PBEsol run on monoclinic ordered Ga2.5Al0.5NSb2 (No. 5) finished: cell volume per atom = 21.0 Å^3/atom
PBEsol run on hexagonal LaCdIn (No. 186) finished: cell volume per atom = 26.8 Å^3/atom
PBEsol run on monoclinic Bi2RuTiO6 (No. 12), under 8 GPa finished: cell volume per atom = 11.7 Å^3/atom
PBEsol run on orthorhombic CsRbSrH4 (No. 63) finished: cell volume per atom = 24.3 Å^3/atom
SevenNet-0 (machine-learned potential) run on orthorhombic Cd5Cu (No. 65), under 2 GPa finished: cell volume per atom = 19.5 Å^3/atom
LDA run on rhombohedral La4Zn2Al (No. 166) finished: cell volume per atom = 27.2 Å^3/atom
PBEsol run on cubic SrAlBr6 (No. 225) finished: cell volume per atom = 40.5 Å^3/atom
PBEsol run on rhombohedral MnB2 (No. 166) finished: cell volume per atom = 7.5 Å^3/atom [experimental value: MnB2 (P6/mmm): volume = 7.92 Å³/atom (diffraction)]
r2SCAN run on monoclinic V3NiCo4Si4 (No. 6) (remark: doubtful) finished: cell volume per atom = 11.8 Å^3/atom
PET-OMat-S (machine-learned potential) run on orthorhombic Zr2Rh4NiPd (No. 65) finished: cell volume per atom = 15.2 Å^3/atom
r2SCAN run on tetragonal Fe4Pt5Ni (No. 123), under 6 GPa finished: cell volume per atom = 13.4 Å^3/atom
r2SCAN+D3(BJ) run on monoclinic RuO4 (No. 15), +0.75% uniaxial deformation along [100] finished: cell volume per atom = 14.6 Å^3/atom
rigid-ion Morse (force field) run on O3-LiCrO2, -0.8% uniaxial deformation along [0001] (remark: not the ground state) finished: cell volume per atom = 8.7 Å^3/atom [experimental value: unstrained LiCrO2 (R-3m): volume = 8.76 Å³/atom (diffraction)]
PBEsol run on CdGd3O (R-3m), -3% uniaxial strain along [0001] finished: cell volume per atom = 21.4 Å^3/atom
HSE06 run on hexagonal Sr2AuCuP2 (No. 187) finished: cell volume per atom = 22.1 Å^3/atom
PBEsol run on trigonal LaTaSbO6 (No. 149) finished: cell volume per atom = 14.4 Å^3/atom
PBEsol run on tetragonal NiZnAs (No. 129) finished: cell volume per atom = 14.1 Å^3/atom
SevenNet-0 (machine-learned potential) run on TaPd7 (Fm-3m) finished: cell volume per atom = 15.5 Å^3/atom
PET-MAD-S 1.6+D3(BJ) (machine-learned potential) run on orthorhombic C2Cl4N3P (No. 63), under 1 GPa finished: cell volume per atom = 18.0 Å^3/atom
HISS run on Nb3Co2Mo2 (R-3m) finished: cell volume per atom = 15.7 Å^3/atom
PET-OMat-S (machine-learned potential) run on Sc4CAs2 (I4/mmm) finished: cell volume per atom = 18.8 Å^3/atom
r2SCAN run on rhombohedral KRuS3 (No. 166) finished: cell volume per atom = 22.9 Å^3/atom
PBEsol run on tetragonal Ti2TaCu (No. 139) finished: cell volume per atom = 15.6 Å^3/atom
PBEsol run on monoclinic ordered Ge1.5Si1.5C (No. 6), +1.5% biaxial strain parallel to (001) finished: cell volume per atom = 16.3 Å^3/atom